Computed values

| Compound | Space group | Theory | Remark | Result | measured |
|---|---|---|---|---|---|
| rock salt strontium oxide | Fm-3m, no. 225 | LDA | - | stiffness matrix element C33 209 GPa; stiffness matrix element C44 56.0 GPa; stiffness matrix element C66 56.0 GPa | C44 59.5 GPa (single crystal, 200 K) |
| KNb3O8 | Cmcm | PET-OMAD, harmonic, on a structure that the potential relaxed and DFT didn't | without LO-TO splitting | maximum zone-center phonon frequency (no LO-TO splitting) 954 cm^-1 | - |
| potassium magnesium carbonate | R-3m, no. 166 | vdW-DF3-opt2 | - | rigidity modulus μ of the isotropic aggregate 26.4 GPa; effective isotropic Young modulus Y 69.8 GPa; Poisson's ratio (polycrystalline average) 0.320; stiffness matrix element C11 178 GPa; stiffness matrix element C12 55.7 GPa; stiffness matrix element C13 31.9 GPa | - |
| brannerite-type magnesium metavanadate | - | PBEsol | - | unit-cell edge length b 3.462 angstrom; lattice parameter c 6.702 angstrom; interaxial angle β 113.00 deg | a = 9.296, b = 3.5, c = 6.741 Å (monoclinic brannerite-type, powder XRD, on the paper's own axes) |
| indium(III) bromide | C2/m, no. 12 | SCAN | - | unit cell dimension a 6.790 angstrom; unit-cell edge length b 11.754 angstrom; lattice parameter c 6.846 angstrom; interaxial angle β 108.65 deg | a = 6.646, b = 11.641, c = 6.633 Å (diffraction, on the paper's own axes) |
| smithsonite (zinc carbonate) | R-3c, no. 167 | vdW-DF2 | - | K0 108 GPa | bulk modulus 124 GPa |
| rock-salt NaBr | Fm-3m | BLYP | without LO-TO splitting | maximum zone-center phonon frequency (no LO-TO splitting) 106 cm^-1 | NaBr (Fm-3m): highest zone-centre phonon 135 cm⁻¹ (film, far-infrared transmission) |
| Bi2Ca | Cmcm, no. 63 | r²SCAN | - | ΔEf -0.62 eV atom⁻¹ | - |
| rhombohedral boron carbide | R-3m, no. 166 | MS2 | - | unit cell dimension a 5.609 angstrom; lattice parameter c 12.074 angstrom | a = 5.598, c = 12.12 Å (boron carbide type) |
| Li2Mo2O11Se2 | Pmn2_1, no. 31 | rev-vdW-DF2 | - | ΔEf -1.72 eV atom⁻¹ | - |
| B1 magnesium sulfide | - | BLYP | - | ΔEf -1.54 eV atom⁻¹ | formation enthalpy -351.6 kJ/mol (298 K) |
| Fe3Al2Si3O12 | Ia-3d | B3LYP | - | stiffness matrix element C33 288 GPa; stiffness matrix element C44 85.0 GPa; stiffness matrix element C66 85.0 GPa | C44 94.4 GPa (almandine garnet, single crystal, 293 K, natural garnet) |
| β-ferrous sulfate | - | rev-vdW-DF2 | - | ΔEf -1.28 eV atom⁻¹ | FeSO4 (phase not stated): formation enthalpy -928 kJ/mol (298 K) |
| InPS4 | I-4, no. 82 | revPBE+D3 | - | unit cell dimension a 5.493 angstrom; lattice parameter c 9.105 angstrom | a = 5.6, c = 9.02 Å (structure determination) |
| indium nitride | - | r²SCAN | - | K0 140 GPa | bulk modulus 139 GPa (wurtzite, from measured elastic constants) |
| fluorapatite (calcium fluoride phosphate) | - | r²SCAN+D3 | - | stiffness matrix element C33 202 GPa; stiffness matrix element C44 34.8 GPa; stiffness matrix element C66 52.8 GPa | C33 180.5 GPa (fluorapatite, single crystal, 298 K, natural crystal, ultrasonic pulse superposition), C44 41.5 GPa (fluorapatite, single crystal, 298 K, natural crystal, ultrasonic pulse superposition), C66 49.5 GPa (fluorapatite, sonic velocity) |